Simulation summary

crystal	symmetry	case	functional	remark	result	expt.
Sb2O3	P-3m1	-	r²SCAN+D4	-	lowest zone-center optical phonon frequency (negative if imaginary) -191.3 cm^-1	-
RuSnS$_4$	Cmmm	-	PET-OMat-S (machine-learned potential)	-	lowest zone-center optical phonon frequency (negative if imaginary) -185.2 cm^-1	-
Ni$_3$Ag$_3$Sn$_2$	Pm	-	MACE-MPA-0 (machine-learned potential)	-	lowest zone-center optical phonon frequency (negative if imaginary) 52.07 cm^-1	-
CdHgCl4	C2/m	-	PBE+D3(BJ)	-	lowest zone-center optical phonon frequency (negative if imaginary) 33.38 cm^-1; average high-frequency dielectric constant 3.837	-
SnO$_2$	P4$_2$/mnm	in the RuO$_2$ lattice	SevenNet-0 (machine-learned potential)	-	lowest zone-center optical phonon frequency (negative if imaginary) -132.6 cm^-1	-
WGe$_2$	I4/mmm	-	DFT (PBEsol)	-	lowest zone-center optical phonon frequency (negative if imaginary) 172.2 cm^-1	-
TaW$_4$	C2/m	-	PET-OMat-S (machine-learned potential)	-	lowest zone-center optical phonon frequency (negative if imaginary) 129.1 cm^-1	-
AgNi$_4$In	P$\bar{6}$m2	-	MACE-MPA-0 (machine-learned potential)	-	lowest zone-center optical phonon frequency (negative if imaginary) -78.97 cm^-1	-
Sc$_2$InAl$_2$N$_5$	R$\bar{3}$m	-	PET-MAD-S 1.6+D3(BJ) (machine-learned potential)	-	lowest zone-center optical phonon frequency (negative if imaginary) 108.2 cm^-1	-
MoAg	Cmmm	+1% equibiaxial strain in (100)	MACE-MPA-0 (machine-learned potential)	-	lowest zone-center optical phonon frequency (negative if imaginary) 75.56 cm^-1	-
B2 ScRu	Pm-3m	-3.6% uniaxial strain along [001]	MACE-MPA-0 (machine-learned potential)	-	lowest zone-center optical phonon frequency (negative if imaginary) 155.5 cm^-1	-
Ba2SrTi3O9	P-3m1	-	rigid-ion Morse (force field)	-	lowest zone-center optical phonon frequency (negative if imaginary) 119.7 cm^-1	-
TiZrCN	P4/mmm	-	DFT (PBEsol)	-	lowest zone-center optical phonon frequency (negative if imaginary) 237.6 cm^-1	-
Fe$_2$Pt$_3$Ni$_3$	Pmmm	-	PET-OMat-S (machine-learned potential)	-	lowest zone-center optical phonon frequency (negative if imaginary) 92.69 cm^-1	-
ScBi$_2$FeO$_6$	R3	+2.25% equibiaxial strain in (0001)	PET-OMat-S (machine-learned potential)	not the ground state	lowest zone-center optical phonon frequency (negative if imaginary) 70.92 cm^-1	-
Ga$_2$Ge$_2$Te$_5$	P$\bar{3}$m1	-	rVV10	-	lowest zone-center optical phonon frequency (negative if imaginary) -60.64 cm^-1	-
Ga5P4As	I-4m2	-	SevenNet-0 (machine-learned potential)	-	lowest zone-center optical phonon frequency (negative if imaginary) 59.76 cm^-1	-
GeSn$_3$S$_5$Se$_3$	Pm	-	MACE-MPA-0+D3(BJ) (machine-learned potential)	-	lowest zone-center optical phonon frequency (negative if imaginary) 26.53 cm^-1	-
AgCuBr$_2$	P3m1	-	r2SCAN meta-GGA	-	lowest zone-center optical phonon frequency (negative if imaginary) 20.13 cm^-1	-
SiGe	P3m1	+3% equibiaxial strain in (0001)	GFN1-xTB (tight binding)	-	lowest zone-center optical phonon frequency (negative if imaginary) 50.65 cm^-1	-
CsLiNb$_2$Se$_6$	R32	-	MACE-MPA-0 (machine-learned potential)	-	lowest zone-center optical phonon frequency (negative if imaginary) -73.33 cm^-1	-
rutile TiO$_2$	P4$_2$/mnm	+1.5% equibiaxial strain in (001)	Buckingham (force field)	-	lowest zone-center optical phonon frequency (negative if imaginary) 165.8 cm^-1	-
WTe$_2$	-	isolated sheet	PET-OMat-S (machine-learned potential)	-	lowest zone-center optical phonon frequency (negative if imaginary) 119.6 cm^-1	-
2H-SiC	P63mc	-2% biaxial strain in the (0001) plane	DFT (PBEsol)	-	lowest zone-center optical phonon frequency (negative if imaginary) 251.8 cm^-1; average high-frequency dielectric constant 7.103	unstrained SiC (P63mc): electronic permittivity = 6.84 (along c, long-wavelength limit of Cauchy fit to measured indices)